Calculated properties

formula & space group & system & method & V/N [Å^3/atom] & observed \\
\hline
AgIr3 & #221 & - & PET-OMAD-S (machine-learned potential) & 15 & - \\
ordered Sc0.5In0.5N & #160 & - & GGA-PBEsol & 15 & - \\
Mo2CAl & #187 & - & DFT-LDA & 13 & - \\
rhombohedral Al4C3 & - & - & PET-OMat-S (machine-learned potential) & 12 & volume = 11.42 Å³/atom (diffraction) \\
A15 Zr3Au & Pm-3n & - & EAM (force field) & 23 & volume = 20.64 Å³/atom (diffraction) \\
rutile SnO2 & - & (001) biaxial strain, ε = +3% & PBE+D3(BJ) & 13 & unstrained SnO2 (P42/mnm): volume = 11.97 Å³/atom (diffraction) \\
TaInS2 & P-6m2 & - & PET-OMat-S (machine-learned potential) & 21 & - \\
Be & #194 & - & PET-OMAD-S (machine-learned potential) & 8 & volume = 8.11 Å³/atom (diffraction) \\
AlBN2 & #115 & - & GGA-PBEsol & 8 & - \\
2H-ScCuO2 & P63/mmc & - & AM05 & 13 & volume = 12.77 Å³/atom (50 K, diffraction) \\
InTe & Fm-3m & - & r²SCAN & 30 & volume = 29.22 Å³/atom (diffraction) \\
defect chalcopyrite HgAl2S4 & - & - & PET-OMAD-S (machine-learned potential) & 22 & volume = 22.07 Å³/atom (diffraction) \\
marcasite-type RuAs2 & #58 & (001) biaxial strain, ε = -1% & GGA-PBEsol & 16 & unstrained RuAs2 (Pnnm): volume = 16.61 Å³/atom (diffraction) \\
HfWMoC2 & #160 & - & PET-MAD-S 1.6 (machine-learned potential) & 12 & - \\
layered LiNbO2 & - & (0001) biaxial strain, ε = -1.5% & PET-MAD-S 1.6 (machine-learned potential) & 9 & unstrained LiNbO2 (P63/mmc): volume = 9.66 Å³/atom (diffraction) \\
ordered AlP0.25Sb0.75 & #160 & - & r²SCAN & 27 & - \\